Compound	Space group	Functional	Remark	Calculated energy band gap [eV]	expt.
MgBe2Te3	Cmc2_1, orthorhombic	HSE	-	3.14	-
scheelite-type strontium tungsten oxide	-	r²SCAN	-	4.95	-
TlTbCl4	C2/c, monoclinic	HSE	4f levels left out	5.57	-
SrGaSbO5	P-1	HSE	-	4.15	-
Cd2ZnSe2S	Cmc2_1, orthorhombic	TASK	-	2.48	-
Cs2SnSe3	C2/m, monoclinic	HSE	-	2.78	-
calcium indium oxide (CaIn2O4)	Pnma, orthorhombic	HSE	-	3.58	band gap 3.88 eV (orthorhombic, powder, diffuse reflectance)
Tl3AlCl6	Cmc2_1, orthorhombic	r²SCAN+rVV10	-	3.80	-